Simulation summary

According to rigid-ion Morse (force field), monoclinic ordered Sn0.5Si0.5O2 (P21/c) has a volume of 10.1 Å³ per atom. At the PBEsol level, monoclinic HfTi2NbN4 (P2/m) (at 8 GPa) shows a longest distance from Ti to its first shell of neighbours of 2.111 Å and a change in volume of -2.501 %. At the r²SCAN level, Ba3HfSn2O9 (P4/mmm) shows a hole mass (harmonic mean over directions) of 1.568 m_e. At the PBEsol+D3(BJ) level, wurtzite zinc selenide (remark: doubtful: it includes the strain energy of another functional's geometry) shows an energy relative to the zinc blende structure of 6.90 meV/atom. According to PBE, rhombohedral BaCeO2F2 (R3m) has a volume of 16.9 Å³ per atom. At the GLLB-SC level, GaAlInB5N8 (Pm) shows a mean electron mass of 0.67 electron masses. At the LDA level, a sheet of NbS2Cl2 (on the lattice of NbS2Br2) shows an ionization potential of 5.93 eV. According to PBE, tetragonal InCuH2O2 (P-4m2) (at 4 GPa) has a volume of 10.7 Å³ per atom. According to r²SCAN, monoclinic NaLiCoO2 (P21/c) has a largest spin moment on one atom of 2.520 μB. At the PET-OMat-S+D3(BJ) (machine-learned potential) level, monoclinic IrBi2 (P21/c) shows an energy of formation of -0.01 eV per atom. At the PBE+D3(BJ) level, TaSnS3Te (P3m1) shows a density of 6.579 g/cm³, a mean distance to the nearest neighbour of 2.596 Å, a lattice constant a of 3.528 Å, a lattice constant c of 12.25 Å and a mean distance from the Sn site to its 6 nearest neighbours of 2.607 Å. At the MACE-MPA-0 (machine-learned potential) level, tetragonal MoNi (P4/mmm) (+0.8% biaxial strain in the (001) plane) shows a volume of 13.3 Å³ per atom. According to PBEsol, Co2GeSi (P21) (+1% biaxial strain in the (001) plane) has a lattice constant a of 4.530 Å, a lattice constant b of 4.531 Å, a lattice constant c of 4.457 Å, a density of 7.936 g/cm³, a mean distance to the nearest neighbour of 2.330 Å and a shortest distance from Si to its first shell of neighbours of 2.305 Å. At the PBEsol level, Ba2CuTe3 (P-6) shows a lattice constant a of 7.886 Å, a lattice constant c of 5.223 Å, a density of 4.256 g/cm³, a mean distance to the nearest neighbour of 2.781 Å, a shortest distance from Cu to its first shell of neighbours of 2.483 Å and a longest distance from Cu to its first shell of neighbours of 2.483 Å. According to Stillinger-Weber (force field), hexagonal ordered HgS0.5Se0.5 (P63mc) has a volume of 26.6 Å³ per atom. At the MACE-MPA-0 (machine-learned potential) level, trigonal ordered Tl2Ge0.5Sn0.5F6 (P-3m1) shows an elastic constant C44 of 6.57 GPa, a Poisson's ratio (Hill average) of 0.363, a longitudinal speed of sound in a polycrystal of 2.341 km/s, a transverse speed of sound in a polycrystal of 1.085 km/s and an elastic Debye temperature of 139.4 K. According to PET-MAD-S 1.6 (machine-learned potential), wurtzite GaP (P63mc) (+3.6% shear strain between [11-20] and [0001]) has an energy relative to the unstrained cell of 3.497 meV/atom and a shear stress of 1.537 GPa. At the LDA level, B2 PdMn (Pm-3m) (+1.5% biaxial strain in the (110) plane) shows a net moment of 0.00 μB per atom. According to PBE+D3, rhombohedral LiAgCl2 (R-3m) has a lowest optical phonon at the zone centre (negative if imaginary) of 49.27 cm⁻¹. According to rSCAN, hexagonal TiOsP (P-62m) has a computed band gap of 0.00 eV. Experiment gives TiOsP (P-62m) a band gap of 0 eV (C22 (Fe2P type), a metal, no gap). According to HSE06, tetragonal ordered Sc0.25In0.25Al0.5N (I-4) (+2.4% uniaxial strain along [001]) has a computed band gap of 3.70 eV. At the MACE-MPA-0 (machine-learned potential) level, monoclinic Hf2Ta3MoC6 (Cm) shows a lowest optical phonon at the zone centre (negative if imaginary) of 66.94 cm⁻¹. At the PBE level, orthorhombic zirconium silicate (ZrSiO4) (C2221) shows a mean electron mass of 0.79 electron masses. At the PBE level, rhombohedral ScBi2TiO6 (R3) (-4.5% biaxial strain in the (0001) plane) shows a strain normal to the (0001) plane of 8.517 %. At the PBE level, Ni5Pd3 (I4/mmm) shows a volume of 12.7 Å³ per atom. At the SCAN level, Mn6AuZnN2 (P4/mmm) (remark: doubtful: it includes the strain energy of another functional's geometry) shows an energy of formation of -0.24 eV per atom. According to Tersoff (force field), wurtzite SiGe (P63mc) has a transverse speed of sound in a polycrystal of 3.806 km/s and an elastic Debye temperature of 453.0 K. At the r2SCANh level, tetragonal ordered Cd0.2Hg0.8Te (I-4m2) shows a computed band gap of 0.17 eV. Measurements on Cd0.2Hg0.8Te (alloy, F-43m) find a band gap of 0.15 eV (295 K, standard empirical value). At the LDA level, cubic Mn4Ni3Pd (Im-3m) (+3% biaxial strain in the (111) plane, other dimensions held) shows a density of states within about 0.4 eV of the Fermi level of 0.859 states/eV per atom, a largest spin moment on one atom of 3.227 μB and a mean in-plane stress, positive in tension of 11.48 GPa. According to rigid-ion Morse (force field), tetragonal ordered Ba0.5Ca0.5TiO3 (P4/mmm) (+1.6% uniaxial strain along [110], other dimensions held) has an energy relative to the unstrained cell of 2.999 meV/atom and a uniaxial stress, positive in tension of 4.871 GPa. According to PBE, a two-dimensional structure of Ge2CrWTe6 has a net moment of 0.51 μB per atom. According to r²SCAN, Rb3NiF6 (P-1) has a computed gap between filled and empty bands at the mesh's k-points, which can be wider than the band gap (0 if under 0.1 eV) of 0.00 eV.